Simulation summary

In the lab, NiPS3 (C2/m) shows a = 5.816, b = 10.074, c = 6.621 Å (monoclinic layered, single crystal, 293 K, single-crystal XRD, on the paper's own axes). At the BEEF-vdW level, NiPS3 (C2/m, no. 12) shows a cell parameter a of 5.877 Å, a unit-cell parameter b of 10.173 Å, a lattice constant c of 7.033 Å and an angle between the a and c axes of 106.10 deg.
In the lab, Y (P63/mmc) shows a = 3.648, c = 5.732 Å (α, 298 K). At the revTPSS level, hcp Y (P63/mmc, no. 194) shows a cell parameter a of 3.634 Å and a lattice constant c of 5.646 Å.
Measurements on GdN (Fm-3m) find a = 4.98 Å. According to AM05, GdN (Fm-3m) has a cell parameter a of 4.926 Å.
According to revPBE, Na7Co2O6 (C2/c, no. 15) has a cell parameter a of 15.117 Å, a unit-cell parameter b of 5.904 Å, a lattice constant c of 10.691 Å and an angle between the a and c axes of 104.67 deg.
Experiment gives Li2B4O7 (I41cd) a = 9.477 Å. At the HSEsol level, Li2B4O7 (I41cd, no. 110) shows a cell parameter a of 9.401 Å and a lattice constant c of 10.499 Å.
In experiments on CsYZnSe3 (Cmcm), a = 4.141, b = 15.815, c = 10.928 Å (153 K, diffraction, on the paper's own axes). At the PBE0 level, CsYZnSe3 (Cmcm, no. 63) shows a cell parameter a of 4.165 Å, a unit-cell parameter b of 16.147 Å and a lattice constant c of 10.991 Å.
Experiment gives MgV2O6 (C2/m) a = 9.28, b = 3.501, c = 6.731 Å (powder, X-ray diffraction, on the paper's own axes). According to BEEF-vdW, brannerite-type MgV2O6 (remark: it relaxed far from the starting structure) has a cell parameter a of 10.361 Å, a unit-cell parameter b of 3.153 Å, a lattice constant c of 8.495 Å and an angle between the a and c axes of 112.15 deg.
In experiments on Zn3In2S6 (P3m1), a = 3.87, c = 18.9 Å (X-ray diffraction). At the r²SCAN+D3 level, Zn3In2S6 (P3m1, no. 156) shows a cell parameter a of 3.856 Å and a lattice constant c of 18.131 Å.